| formula | space group | system | theory | calculated electronic band gap [eV] | measured |
|---|---|---|---|---|---|
| monoclinic Cs2H2S | C2/c, No. 15 | - | B1WC | 3.74 | - |
| cubic ordered Sr0.5Ca0.5Sc2O4 | F-43m, No. 216 | under biaxial strain of +0.75% in the (110) plane | r2SCAN | 4.15 | - |
| Fe8B3C | P422 | - | PBEsol | 0.00 | - |
| orthorhombic Cl4SSe3Y4 | Fmm2, No. 42 | - | DD-PBE0 | 3.97 | - |
| rhombohedral GdKTe2 | R-3m, No. 166 | -0.8% [0001] uniaxial strain | TASK | 2.06 | - |
| rhombohedral LaNiPtSn | R3m, No. 160 | - | HSE06 | 0.00 | - |
| tetragonal C2Fe2La | I4/mmm, No. 139 | under biaxial strain of +3% in the (001) plane | HSE06 | 0.00 | - |
| orthorhombic ordered K0.5Li0.5I | Cmcm, No. 63 | - | TASK | 6.91 | - |
| tetragonal ordered W0.5Mo0.5Si2 | P4/mmm, No. 123 | - | LDA | 0.00 | - |
| tetragonal copper aluminum ditelluride (CuAlTe2) | I-42d, No. 122 | at p = 1 GPa | r2SCAN | 1.68 | CuAlTe2 (I-42d) at ambient pressure: band gap = 2.06 eV |
| triclinic ordered SeIBr0.25Cl0.75 | P1, No. 1 | - | r²SCANh | 1.63 | - |
| ZrTiO4 | Pc | on the lattice of HfZrO4 | HSE06 | 4.39 | unstrained ZrTiO4 (alloy, Pbcn): band gap = 3.65 eV (diffuse reflectance at room temperature) |
| cubic AgInIrMg | F-43m, No. 216 | - | HSE06 | 0.00 | - |
| tetragonal F4MgRbTl | I4mm, No. 107 | under biaxial strain of +1.2% in the (001) plane | HSE06 | 5.44 | - |
| cubic Ir2ZnZr | Fm-3m, No. 225 | at the lattice parameters of ZrCu2Zn | optB88-vdW | 0.00 | - |
| hexagonal AuCuK2Te2 | P-6m2, No. 187 | - | vdW-DF | 0.00 | - |
| tetragonal Cl4K2S | I4/mmm, No. 139 | - | HSE06 | 3.60 | - |
| tetragonal AgCdGeNaO4 | I-4, No. 82 | - | HSE06 | 2.18 | - |
| monoclinic HgMg4O6Zn | C2/m, No. 12 | - | sX-LDA | 2.69 | - |
| rhombohedral LiSScSe | R3m, No. 160 | - | LDA | 1.20 | - |
| tetragonal magnesium germanium nitride (MgGeN2) | I-42d, No. 122 | -3.6% biaxial (110) strain at constant perpendicular cell length | HSE06 | 4.51 | MgGeN2 (Pna21): band gap = 4.28 eV (film, optical transmittance) |
| cubic AgBrCl3Na3 | Pm-3m, No. 221 | - | WC | 1.59 | - |
| MgCdSi2As4 | I-4 | +1.2% uniaxial strain along [110] | HSE06 | 1.81 | - |
| rhombohedral Al5W | R-3c, No. 167 | - | MS1 | 0.00 | - |